DFT results

When rocksalt sodium fluoride (at 4 gigapascals) is calculated with HSEsol, the theoretical minimum direct band gap is 8.982 eV. Experimentally, NaF (Fm-3m) at ambient pressure has a band gap of 11.5 eV (approximate). We ran HSE on orthorhombic MoW2Si6 [C222] (at 10 gigapascals) and found that its theoretical minimum direct band gap is 1.097 eV. When monoclinic zinc metavanadate [C2] (+2.25% equibiaxial strain in (001), other strain components zero) is calculated with r²SCAN, the theoretical minimum direct band gap is 2.857 eV. Experimentally, unstrained ZnV2O6 (C2/m) has a smallest direct gap of 2.6 eV (powder, diffuse reflectance). When a 2D form of WSSe is calculated with HSE, the theoretical minimum direct band gap is 2.352 eV. We ran revPBE on MgCdSn4O6 [P3m1] and found that its theoretical minimum direct band gap is 0.731 eV. When trigonal PdCs2C2 [P-3m1] (at 2 gigapascals) is calculated with PBE+rVV10L, the theoretical minimum direct band gap is 1.772 eV. We ran GGA-PBEsol on aluminum nitride and found that its theoretical minimum direct band gap is 4.094 eV. Experimentally, AlN (P63mc) has a band gap of 6.2 eV (adamantine, 300 K). When a 2D form of BiSbSe2Te is calculated with HSE06@PBE, the theoretical minimum direct band gap is 1.686 eV. We ran rev-vdW-DF2 on Mo2SeTe3 [P3m1] (+0.5% uniaxial strain along [11-20]) and found that its theoretical minimum direct band gap is 0.828 eV. When tetragonal ordered Mg0.5Zn0.5O [P-4m2] is calculated with PBE+U+D3(BJ), the theoretical minimum direct band gap is 2.172 eV. Experiment gives Mg0.5Zn0.5O (alloy, P63mc) a band gap of 4.5 eV (film). When orthorhombic TaBiPb2O6 [Pmm2] (at 1.5 gigapascals) is calculated with r2SCAN+rVV10, the theoretical minimum direct band gap is 1.667 eV. When a 2D form of HfSTe (under an in-plane biaxial strain of +2%) is calculated with GGA-PBEsol (remark: doubtful: the gap is so narrow that the bands may be crossed or inverted), the theoretical minimum direct band gap is 0.656 eV. We ran HSEsol on orthorhombic SbNbO4 [Cmmm] and found that its theoretical minimum direct band gap is 0.977 eV. In the lab, SbNbO4 (Pna21) shows a band gap of 3.1 eV (powder). When rhombohedral calcium titanate [R3m] is calculated with GGA-PBE, the theoretical minimum direct band gap is 3.003 eV. Experiment gives CaTiO3 (orthorhombic perovskite, Pnma) a smallest direct gap of 3.5 eV (Gamma-Gamma, approximate). We ran HSE06@PBE on SnBr4 [P21/c] (at 6 GPa) and found that its theoretical minimum direct band gap is 3.148 eV. When Ruddlesden-Popper strontium orthostannate [I4/mmm] is calculated with GGA-PBE, the theoretical minimum direct band gap is 2.925 eV. In experiments on Sr2SnO4 (Cmce), the optical gap is 4.6 eV (roughly, at an unstated temperature, by optical absorption).